DFT results

Zn₃Cd₃SeTe₅ in P3m1, trigonal, uniaxial [0001] strain of +1% by r²SCANh -> calculated E_g (direct) 1.234 eV
WNbTa₂C₃ in R3m, rhombohedral by r²SCAN -> ΔH_f -0.51 eV/atom
alpha-Bi₂O₃, at 10 GPa by DD-RSH-CAM -> calculated VBM–CBM gap 3.31 eV [lab value: Bi2O3 (monoclinic alpha (JCPDS 71-2274), P21/c) at ambient pressure: band gap = 2.79 eV (powder, UV-vis diffuse reflectance)]
AuSCl in P-1 by HSE06+D3(BJ) -> atomic volume 23.1 Å³ per atom
MoWV₂ in Fm3̄m, cubic by GGA-PBEsol (remark: without LO-TO splitting) -> maximum zone-center phonon frequency (no LO-TO splitting) 295 cm-1
AlTa₃C₂ MAX phase, at 4 GPa by PET-MAD-S 1.6 (machine-learned potential) (remark: without LO-TO splitting) -> maximum zone-center phonon frequency (no LO-TO splitting) 671 cm-1
Ag2HgGeS2Te2 in C2 by MACE-MPA-0 (machine-learned potential) -> atomic volume 28.3 Å³ per atom
Sc₃K₃SeS₂Te₃ in Cm, monoclinic by r²SCAN -> hole effective mass (harmonic mean over directions) 0.372 m0, maximum zone-centre vibrational frequency of the computational cell 282.6 cm-1, mixing energy relative to KScSeTe and KScSTe in the R3m structure 0.823 meV/atom
Mn₂ZrAs₂ in I4/mmm, tetragonal by r²SCAN -> lowest ω_opt(Γ) (< 0 if imaginary) 108.8 cm-1
Nb₄B₂SnP in P6̄m2, hexagonal by r²SCAN -> bulk resistivity at room temperature 25.5 micro-ohm cm
chalcopyrite InLiS₂ by G0W0+BSE -> index of refraction n at a wavelength of 589 nm accounting for electron-hole attraction 2.331 [lab value: InLiS2 (Pna21): refractive index = 2.2991 (at 532 nm, greatest principal value, 293 K)]
Ca₂AsSb₂ in Immm, orthorhombic by HSE -> calculated VBM–CBM gap 0.00 eV
SnPtS2Se2 in P-3m1, -2% biaxial strain in the (0001) plane by rev-vdW-DF2 -> lowest ω_opt(Γ) (< 0 if imaginary) 27.54 cm-1
InLu₂Sc₆S₃ in C2/m, monoclinic by HSE -> calculated VBM–CBM gap 0.00 eV
MgScIrCu in F-43m by revTPSS -> ΔH_f -0.42 eV/atom
CdLaZn₄ in P4/mmm, tetragonal by HSE -> DOS near E_F (about ±0.2 eV) 0.337 states/eV per atom
SnSrS₂ in R3̄m, rhombohedral by vdW-DF2 -> lowest ω_opt(Γ) (< 0 if imaginary) 30.31 cm-1
Ga₃In₂N₃Sb₂ in R3m, rhombohedral by r²SCAN (remark: without LO-TO splitting) -> maximum zone-center phonon frequency (no LO-TO splitting) 708 cm-1
Hg₂ZnCdSTe₃ in Amm2, orthorhombic, -1.6% (001) biaxial strain by GGA-PBEsol -> atomic volume 29.9 Å³ per atom
YBS3 in C2/m, +1.5% biaxial strain in the (001) plane by GGA-PBEsol (remark: without LO-TO splitting) -> maximum zone-center phonon frequency (no LO-TO splitting) 676 cm-1
SrZnO2 in Pnma, at 8 GPa by B3LYP -> calculated E_g (direct) 4.355 eV [lab value: SrZnO2 (Pnma): band gap = 3.95 eV (nanostructure, optical absorption edge)]
Ga₂Pd₄YCa in P6̄m2, hexagonal by TM -> ΔH_f -0.75 eV/atom
Mn₃VNb₂ in P4/mmm, tetragonal, (110) plane strained biaxially by +3%, remaining dimensions unchanged by r²SCAN+rVV10 -> DOS near E_F (about ±0.2 eV) 0.293 states/eV per atom, E_strain 38.22 meV/atom, mean in-plane normal stress in the tension-positive convention 14.32 GPa
Rb₄HI₃ in Pm3̄m, cubic by DD-PBE0 -> calculated VBM–CBM gap 5.01 eV
TlLiO₂ in P3m1, trigonal by GGA-PBEsol -> Debye temperature (elastic) 270.5 K
BaAu2Ga2 in I4/mmm by HSE (remark: without LO-TO splitting) -> maximum zone-center phonon frequency (no LO-TO splitting) 162 cm-1
TiCuP₂ in P4/nmm, tetragonal, at the lattice parameters of CuZrP₂ by HSE (remark: doubtful: the average over energy may be far from the value at the Fermi level itself, and can even change the other way) -> DOS near E_F (about ±0.2 eV) 0.296 states/eV per atom
Si4GeSn3 in Cm, -3% uniaxial strain along [100], other dimensions held by PBEsol+SOC -> calculated VBM–CBM gap 0.00 eV
Nb₄N₂PAs in P6̄m2, hexagonal by GGA-PBEsol -> DOS near E_F (about ±0.2 eV) 0.481 states/eV per atom, arithmetic mean of the Voigt and Reuss shear moduli 98.19 GPa, modulus of elasticity (Hill average) 257.7 GPa, c11 319.5 GPa, c12 145.6 GPa, c13 196.5 GPa
GaRhIrTi in F4̄3m, cubic by r²SCAN -> atomic volume 14.2 Å³ per atom
Hf₂Sc₂O₇ in Fd3̄m, cubic by GGA-PBEsol (remark: doubtful) -> hole effective mass (harmonic mean over directions) 0.763 m0
Al₂NiPtCo₂ in P4mm, tetragonal by PET-OMat-S (machine-learned potential) (remark: without LO-TO splitting) -> maximum zone-center phonon frequency (no LO-TO splitting) 360 cm-1